Simulation summary

r²SCAN gives Pd3Al2Sn3 (R-3m) a V/N of 19 Å³/atom.
DFT-LDA predicts that arsenic monosulfide (P63mc) (remark: doubtful: it includes the strain energy of another functional's geometry) has an enthalpy of formation of 0.3 eV atom⁻¹. Experimentally, AsS (β, realgar) has a formation enthalpy of -31 kJ/mol (298.15 K).
PBEsol+DMFT gives Zr2IrCo (R-3m) a max. long-lived d moment (PM state) of 0.750 Bohr magnetons, a maximum equal-time d-shell moment of 1.538 Bohr magnetons and a quasiparticle mass renormalisation of 1.776.
N12 gives Ta3W2Ru3 (Imm2) a DOS near EF (about ±0.2 eV) of 1.028 states/eV per atom.
r²SCAN gives MgAg2TeSe4 (Imma) (ε_biax = +1% in the (010) plane, all other strains zero) a mean nearest-neighbour distance of 2.799 angstrom, a shortest Se nearest-neighbour distance of 2.767 angstrom and a longest Se–neighbour distance in the first coordination sphere of 2.925 angstrom.
r²SCAN gives chalcopyrite zinc tin phosphide ((001) biaxial strain, ε = +2%) a calculated Eg (direct) of 1.054 eV. Experiment gives unstrained ZnSnP2 (I-42d) a band gap of 1.67 eV (295 K, band-to-band photoluminescence).
HSE06+D3(BJ) gives C18H12As4 (P-1) (remark: doubtful: the cells may differ in a second way, such as a distortion that only some of them made, so their differences needn't come from the stated change) an effective mass of electrons of 0.73 m0.
DFT-LDA gives AuAlBrI3 (P1) an effective mass of electrons of 0.29 m0.
BLYP predicts that Cd2SiTe4 (I-42m) (remark: doubtful: it includes the strain energy of another functional's geometry) has an enthalpy of formation of -0.3 eV atom⁻¹.
GGA-PBEsol gives Ta6AgAu (Pm-3) an enthalpy of formation of 0.1 eV atom⁻¹.
r²SCAN predicts that TaSiC2 (Pmm2) (on the lattice of GeSiC2) has a mean nearest-neighbour distance of 1.791 angstrom and an average distance from the Ta site to its 2 nearest neighbors of 2.121 angstrom.
HSE predicts that Ta3TiC4 (Pm-3m) has a DOS near EF (about ±0.2 eV) of 0.219 states/eV per atom.
GGA-PBEsol predicts that Sc2S2Te (Immm) has an enthalpy of formation of -1.7 eV atom⁻¹.
r²SCAN predicts that SrTiAs2O8 (C2/c) (using the SrTiP2O8 cell parameters) has a mean nearest-neighbour distance of 1.764 angstrom and an average distance from the As site to its 4 nearest neighbors of 1.683 angstrom.
v2-sregTM predicts that RuNiAl2 (P4/mmm) ((100) biaxial strain, ε = +2%) has a DOS near EF (about ±0.2 eV) of 0.229 states/eV per atom and a mean Fermi speed of 6.189 10⁵ m/s.
SevenNet-l3i5 (machine-learned potential) predicts that FeGaAl (P42/mmc) (remark: not the ground state) has a Hill shear modulus of 60.15 GPa, a polycrystalline Young's modulus (Hill) of 154.5 GPa, a C11 of 210.3 GPa, a C12 of 33.80 GPa, a C13 of 86.45 GPa and a C33 of 265.6 GPa.
GGA-PBEsol gives Cd4SSe2Te (I-42m) (remark: without LO-TO splitting) an ω_max(Γ) of 267 cm⁻¹.
HSE06+BSE predicts that PbSnO2 (Pmmn) (on the lattice of BaSnO2) has a median ħω of optical transitions of 4.227 eV.
MACE-MPA-0 (machine-learned potential) gives TlLaIn2Cl6 (R3) a C11 of 15.35 GPa, a C12 of 16.41 GPa, a C13 of 9.07 GPa, a C33 of 13.13 GPa and a C44 of 2.53 GPa.
MN15-L gives post-perovskite MgGeO3 (Cmcm) (+2% biaxial strain in the (100) plane) a strong-absorption edge at α = 10 × 10⁴ cm⁻¹ of 5.396 eV, a reflectivity R(λ = 589 nm) of 9.383 %, a n at 589 nm of 1.883, an extinction coefficient k at 589 nm of 0.000, a n at 193 nm of 2.108 and an extinction coefficient k at 193 nm of 0.219. In the lab, unstrained MgGeO3 (phase not stated) shows a refractive index of 1.759 (at 589 nm, greatest principal value).
EAM (force field) predicts that Fe2PtPd2Ni2 (C2/m) has a V/N of 13 Å³/atom.
SCAN+rVV10 gives NpFe2Si2 (I4/mmm) (+3% biaxial strain in the (001) plane) (remark: doubtful) a magnetization M of 0.0 Bohr magnetons per atom.
MACE-MPA-0 (machine-learned potential) gives Mn3Zn11 (Immm) (-3% biaxial strain in the (001) plane) a V/N of 14 Å³/atom.
PET-MAD-S 1.6 (machine-learned potential) predicts that perovskite potassium zinc fluoride has an enthalpy of formation of -2.9 eV atom⁻¹.